DFT results

CoPtFe (space group I4mm)
functional: PET-OMat-S (machine-learned potential)
compression modulus: 182 GPa

InBSb2 (space group R3m)
functional: PET-OMat-S (machine-learned potential)
compression modulus: 47 GPa

Al4PAs3 (space group P3m1)
functional: PET-OMat-S (machine-learned potential)
compression modulus: 69 GPa

3R-molybdenum disulfide
functional: SevenNet-l3i5+D3(BJ) (machine-learned potential)
compression modulus: 67 GPa
measured: bulk modulus 49 GPa (3-layer polytype, powder, 300 K, synchrotron X-ray diffraction)

Fe3Sn (space group Pm-3m)
functional: DFT-PBE
compression modulus: 124 GPa

Sn5Si3 (space group P-43m)
functional: PET-OMAD-S (machine-learned potential)
compression modulus: 51 GPa

rock-salt RbF (space group Fm-3m)
functional: PBE+D3(BJ)
compression modulus: 27 GPa
measured: bulk modulus 26.2 GPa

L12 Mg3In
functional: DFT-PBEsol
compression modulus: 43 GPa

CdHg2S3 (space group Imm2)
functional: Stillinger-Weber (force field)
compression modulus: 66 GPa

TaMoN2 (space group P-3m1)
functional: PET-OMAD-S (machine-learned potential)
compression modulus: 337 GPa

SrCaZr2O6 (space group Cmmm)
functional: DFT-PBE
compression modulus: 146 GPa

HfZr3N4 (space group Pm-3m)
functional: DFT-PBEsol
compression modulus: 276 GPa

dhcp aluminum
functional: DFT-r2SCAN
compression modulus: 92 GPa
measured: Al (face-centred cubic, Fm-3m): bulk modulus 76.9 GPa (literature experiment)

vacancy-ordered double perovskite rubidium hexabromotellurate (space group Fm-3m)
functional: DFT-PBE
compression modulus: 9 GPa
measured: bulk modulus 15.25 GPa (powder, synchrotron X-ray diffraction to 6.8 GPa)

TiAgGa2 (space group P4/mmm)
functional: PET-OMat-S (machine-learned potential)
compression modulus: 103 GPa

monoclinic InSe (space group C2/m)
functional: PBE+D3(BJ)
compression modulus: 33 GPa
measured: bulk modulus 44 GPa (equation-of-state fit)